Computed values

HSE run on tetragonal GaAlSe2 (space group I4/mcm), ε_biax = +1% in the (001) plane finished: calculated band gap = 0.6 eV
PET-OMAD-S (machine-learned potential) run on trigonal PtPdTe3Se (space group P3m1) finished: G_VRH = 27.15 GPa, Young's modulus (Voigt–Reuss–Hill average) = 71.83 GPa, elastic tensor component C11 = 132.9 GPa, elastic tensor component C12 = 47.38 GPa, elastic tensor component C13 = 50.97 GPa, elastic tensor component C33 = 71.50 GPa
GGA-PBEsol run on tetragonal CoPt2Pd (space group P4/mmm), udud magnetic order finished: max. atomic spin moment ms = 1.657 μ_B, electronic density of states near the Fermi level (within about 0.4 eV) = 1.536 states/eV per atom
WC run on TaNi7 (space group C2/m) finished: electronic density of states near the Fermi level (within about 0.2 eV) = 1.304 states/eV per atom, spin polarisation of the electronic states near the Fermi level = -20.72 %, max. atomic spin moment ms = 0.240 μ_B
rev-vdW-DF2+U run on tetragonal Cs2CrClBr5 (space group I4mm), ε_biax = -2.4% in the (001) plane finished: electronic density of states near the Fermi level (within about 0.2 eV) = 0.977 states/eV per atom, spin polarisation of the electronic states near the Fermi level = 18.71 %, max. atomic spin moment ms = 3.120 μ_B
PET-OMAD-S (machine-learned potential) run on orthorhombic Ba2CuP2 (space group Cmc21), under +4.5% shear between [100] and [001] finished: E_strained − E_unstrained = 2.279 meV/atom, τ = 0.651 GPa
CAM-B3LYP run on 2H-ScCuO2 (space group P63/mmc), +3% shear strain between [11-20] and [1-100] finished: calculated lowest direct band-gap energy E_dir = 6.995 eV; vs measured: unstrained ScCuO2 (3-layer polytype, R-3m): optical gap 3.88 eV (powder, UV-vis absorption spectra)
SevenNet-l3i5 (machine-learned potential) run on orthorhombic Ag3VSe4 (space group Ima2) finished: ΔHf = -0.2 eV/atom
r²SCAN-L run on orthorhombic VMo3B4 (space group Cmc21), ordered Cmc21 structure with 40% unlike-atom pairs (remark: doubtful: it includes the strain energy of another functional's geometry) finished: E − E(Pm ordering) = 3.548 meV/atom
EAM (force field) run on tetragonal Fe4Al3 (space group I4/mmm) (remark: doubtful: it relaxed to a cell whose proportions differ from the given one's by over 8%) finished: elastic tensor component C44 = 58.78 GPa, VRH Poisson's ratio = 0.318, aggregate compressional wave velocity VP = 5.366 km/s, polycrystalline transverse sound velocity = 2.770 km/s, Debye characteristic temperature from elastic data = 389.9 K
Stillinger-Weber (force field) run on hexagonal Hg3S2Se (space group P63mc), at 2 GPa finished: V/N = 25 Å³/atom
r²SCAN+D3(BJ) run on trigonal ReW3Se7Te (space group P3m1) finished: density = 9.386 g/cm³, average distance from each atom to its closest neighbor = 2.540 Å, unit-cell edge length a = 3.305 Å, c-axis lattice parameter = 26.52 Å, ⟨d⟩ from the Re site to its 6 NNs = 2.614 Å
MACE-MPA-0 (machine-learned potential) run on orthorhombic TiBi2Sb (space group Cmc21) finished: ΔHf = -0.1 eV/atom
SevenNet-0+D3(BJ) (machine-learned potential) run on monoclinic Si2HCl5 (space group P21/c), uniaxial [001] strain of +2.4% finished: V/N = 27 Å³/atom
TPSS run on WInO4 (space group Cmmm) finished: electronic density of states near the Fermi level (within about 0.2 eV) = 0.207 states/eV per atom
GGA-PBEsol run on orthorhombic Ta3N5 (tantalum(V) nitride) (space group Cmcm), ε_biax = -0.5% in the (100) plane finished: V/N = 13 Å³/atom; vs measured: unstrained Ta3N5 (Cmcm): volume 12.73 Å³/atom (diffraction)
EV93 run on trigonal Yb2H3Br (space group P-3m1) finished: me* = 0.43 m_e
GGA-PBEsol run on WIr5Pd2 (space group Fmmm), on the lattice of WPt5Pd2 finished: average distance from each atom to its closest neighbor = 2.710 Å, ⟨d⟩ from the Ir site to its 12 NNs = 2.755 Å
optB86b-vdW run on orthorhombic Co2Au5Si (space group Pbam) (remark: doubtful: it includes the strain energy of another functional's geometry) finished: ΔHf = 0.1 eV/atom
GGA-PBEsol run on K2CoTe2 (space group Ibam), spins ferromagnetic finished: calculated band gap = 0.0 eV
GGA-PBEsol run on MgRhCo2C (space group P4/mmm) (remark: without LO-TO splitting) finished: highest optical phonon frequency at Γ = 590 1/cm
HSE run on tetragonal Ir2PtCu (space group P4/mmm) (remark: without LO-TO splitting) finished: highest optical phonon frequency at Γ = 238 1/cm
HSE06+BSE run on Ga2AlN3 (space group C2221) finished: refractive index n at 589 nm with electron-hole interaction = 2.322
r²SCAN run on monoclinic Ca4H6BrCl (space group C2/m) finished: V/N = 15 Å³/atom
M06-SX run on monoclinic Pb3SeTe2 (space group C2/c) finished: calculated lowest direct band-gap energy E_dir = 1.134 eV
WC run on trigonal Eu2H3I (space group P-3m1) finished: net magnetic moment μ = 2.3 μB/atom
rev-vdW-DF2 run on monoclinic V3Te2Se4 (space group Cm), +2% [010] uniaxial strain, lateral dimensions fixed finished: electronic density of states near the Fermi level (within about 0.2 eV) = 0.559 states/eV per atom, E_strained − E_unstrained = 2.702 meV/atom, stress along the uniaxial loading direction (positive for tension) = 2.158 GPa
HLE17 run on tetragonal CdSiN2 (space group I-42d), (001)-plane biaxial strain: +2.4%, cell clamped out of plane finished: me* = 0.29 m_e
GFN1-xTB (tight binding) run on trigonal InB7P6As2 (space group P3m1), ε_biax = -1.6% in the (0001) plane finished: electronic density of states near the Fermi level (within about 0.4 eV) = 0.115 states/eV per atom, mean in-plane stress (negative in compression) = -6.233 GPa
DD-r²SCANH run on cubic Ni2GeO4 (nickel germanate) (space group Fd-3m) finished: calculated band gap = 3.8 eV
r²SCANh run on triclinic C32H34N2O2Te2 (space group P-1) finished: calculated band gap = 1.0 eV
GGA-PBEsol run on tetragonal SmB5C (space group P4mm), ε_biax = +0.5% in the (001) plane finished: net magnetic moment μ = 0.8 μB/atom